Computed values

Nb6Mo4CoRu in #139
functional: r2SCAN+rVV10
E_f: -0.15 eV/atom

Pd2InF8 in #12
functional: PET-MAD-S 1.6 (machine-learned potential)
polycrystalline shear modulus in the Voigt-Reuss-Hill approximation: 17.98 GPa
Young's modulus (Voigt–Reuss–Hill average): 48.20 GPa
Poisson's ratio (Hill): 0.340
longitudinal acoustic velocity (polycrystalline average): 3.738 km s⁻¹
isotropic aggregate VS: 1.840 km s⁻¹
Debye temperature (elastic): 257.5 K

stannite Cu2CdGeSe4 in I-42m, -1.2% biaxial strain in the (001) plane
functional: r2SCAN
remark: without LO-TO splitting
ω_max(Γ): 267 cm-1
experiment: unstrained Cu2CdGeSe4 (Pmn21): highest zone-centre phonon 277 cm⁻¹ (powder, 295 K, micro-Raman)

Nb3CN2 in #189
functional: PBEsol
in-plane ρ0 × λ (⊥ c): 15.50 10⁻¹⁶ Ω m²
out-of-plane (c-axis) ρλ product: 14.48 10⁻¹⁶ Ω m²
Poisson's ratio (Hill): 0.244
longitudinal acoustic velocity (polycrystalline average): 8.463 km s⁻¹
isotropic aggregate VS: 4.922 km s⁻¹
Debye temperature (elastic): 734.8 K